Q: What does r2SCAN+rVV10 give for GaAgTe$_2$ (space group #72)?
A: The shear modulus is 16 GPa and the Young's modulus is 41 GPa.

Q: What does r²SCAN give for InPd$_4$Mn$_2$Sb (space group #123)?
A: The middle principal plasma frequency normalised by the highest is 1, the solar absorptance of a flat surface is 39 %, the light transmittance τ$_v$ of a layer of thickness 10 nm under daylight illumination is 44 %, the plasmonic FOM (−Re ε/Im ε) at 633 nm is 0.37, the 633 nm reflectivity is 50 % and the difference in reflectivity between polarization directions at a wavelength of 633 nm is 4 points.

Q: What does r2SCAN+rVV10 give for vacancy-ordered double perovskite TiCs$_2$Cl$_6$?
A: The incompressibility is 16 GPa.

Q: What does r²SCAN give for Zr$_3$Hf$_2$Ge$_4$ (space group #14)?
A: The density ρ is 8.92 g/cm^3, the decomposition energy (negative if stable) is 51 meV/atom, the atomization energy per atom is 5.86 eV/atom and the D(E$_F$) is 0.58 per eV per atom.

Task: estimate the r²SCAN result for O-phase AlNbTi$_2$.
Answer: density ρ 5.34 g/cm^3, decomposition energy (negative if stable) -11 meV/atom, atomization energy per atom 5.14 eV/atom and D(E$_F$) 0.71 per eV per atom

Experiment gives K2Mo2O7 (P-1) a volume of 15.79 Å³/atom (diffraction).
Q: What does r²SCAN give for K2Mo2O7 (space group P-1)?
A: The volume per atom is 16.0 A^3/atom.

Task: estimate the r2SCAN, from the optical spectrum result for La$_4$Te$_3$S (space group #166) (wavelength: 633, thickness: 10).
Answer: free-carrier plasma energy 3.11 eV

Task: estimate the r²SCAN result for the (110) surface of orthorhombic GaScSr$_2$O$_5$.
Answer: surface energy per unit area 1.40 J/m²

Q: What does r2SCAN+U give for Cu$_2$Ba$_3$O$_5$ (space group #71)?
A: The density ρ is 6.31 g/cm^3 and the decomposition energy (negative if stable) is 25 meV/atom.

Task: estimate the r2SCAN+rVV10 result for inverse perovskite Ba3PbO (space group Pm-3m).
Answer: formation energy from the elements -1.65 eV/atom

Q: What does r²SCAN give for the (11-20) surface of LaGeBO$_5$ stillwellite (space group #144)?
A: The surface energy per unit area is 0.82 J/m².

Q: What does derived from AMSET without the carriers' screening of phonons (r2SCAN's bands fitted to HSE06's, with spin-orbit coupling), and from the phonons' Boltzmann equation (r2SCAN) give for AgIn5S8 (space group F-43m)?
A: The peak p-type ZT at 900 K with the lattice thermal conductivity scaled from 300 K is 0.852.

Q: What does r2SCAN+U give for Li$_4$Fe(P$_3$O$_9$)$_2$·4H$_2$O (space group #2) (remark: the magnetic order is undecided)?
A: The net magnetization is 0.10 μ_B/atom.

Q: What does HSE give for TaTmCa$_2$O$_6$ (space group #44) (remark: 4f levels left out)?
A: The computed band gap is 5.00 eV.

Task: estimate the r2SCAN+D4 result for CdNH$_2$I (space group #51).
Answer: volume per atom 18.6 A^3/atom

Q: What does r2SCAN+rVV10 give for the (11-20) surface of InZnAsTe (space group #160)?
A: The surface energy per unit area is 0.58 J/m².

Q: What does r²SCAN give for the (001) surface of K2Ti12O25 (space group P1)?
A: The surface energy per unit area is 0.67 J/m².

Q: What does r2SCAN, with independent particles give for Cu$_4$Pd$_8$Sr (space group #139)?
A: The thin-film extinction coefficient (k) at λ = 365 nm is 2.71 and the real part of the film's complex refractive index at 365 nm is 2.18.

Task: estimate the a learned potential, quasi-harmonic to first order, on a structure that the potential relaxed and DFT didn't result for VZn$_2$O$_4$ (space group #74).
Answer: axial thermal expansivity (1/c)(dc/dT) at 300 K from an ML potential 13.2 10⁻⁶/K

Q: What does r²SCAN give for SnIn$_2$Ti$_5$ (space group #139)?
A: The shear modulus is 62 GPa and the Young's modulus is 156 GPa.

Q: What does PBE0 give for pyrochlore Hf$_2$Y$_2$O$_7$ (space group #227)?
A: The net magnetization is 0.00 μ_B/atom.

Q: What does r2SCAN+rVV10 give for Bi$_2$In$_2$Sc$_5$ (space group #64)?
A: The volume per atom is 24.6 A^3/atom.

Experiment gives TaKO3 (Pm-3m) a shear modulus of 124 GPa and a Young's modulus of 316 GPa.
Task: estimate the r²SCAN result for cubic TaKO$_3$.
Answer: shear modulus 135 GPa and Young's modulus 334 GPa

Task: estimate the r2SCAN, from the optical spectrum result for YCoGa2 (space group Cmcm) (wavelength: 633, thickness: 10).
Answer: free-carrier plasma energy 2.82 eV

Q: What does r²SCAN give for SnCdK$_2$O$_4$ (space group #5)?
A: The formation energy from the elements is -1.61 eV/atom.

Task: estimate the r2SCAN+rVV10 result for SnHgCu$_2$Te$_2$Se$_2$ (space group #5).
Answer: formation energy from the elements -0.23 eV/atom

Task: estimate the r2SCAN+U result for double perovskite WMnBa₂O₆.
Answer: r2SCAN+U full-QHA orientation-averaged linear expansion coefficient α$_L$(300 K) 10.7 10⁻⁶/K and proportion of the positive part of the thermal expansion coefficient α at 300 K cancelled by phonons with Grüneisen parameter γ < 0, from r2SCAN with a Hubbard U correction 0.00 %

Task: estimate the r2SCAN+rVV10 result for Sn$_6$CsTe$_8$ (space group #12).
Answer: volume per atom 36.0 A^3/atom

Task: estimate the HSE result for 2H-AlCuO$_2$.
Answer: computed band gap 3.48 eV

Task: estimate the HSE06 with spin-orbit coupling result for SnHgAg$_2$TeSe$_3$ (space group #1).
Answer: HSE06 band gap including spin-orbit coupling 0.30 eV, HSE06 valence-band split-off energy 0.417 eV, spin splitting at the top of the valence band with the HSE06 hybrid functional 29 meV, HSE06 k-linear spin-splitting coefficient at the VBM 1.56 eV Å, Rashba contribution to the spin texture at the valence band edge (HSE06) 53 % and HSE06 VB-edge uniaxial spin fraction 100 %

Q: What does HSE give for HgCuAgGeTe$_4$ (space group #82) (remark: without spin-orbit coupling)?
A: The computed band gap is 0.21 eV.

Q: What does r²SCAN give for Au$_3$Sr$_2$Sb (space group #69)?
A: The formation energy from the elements is -0.86 eV/atom.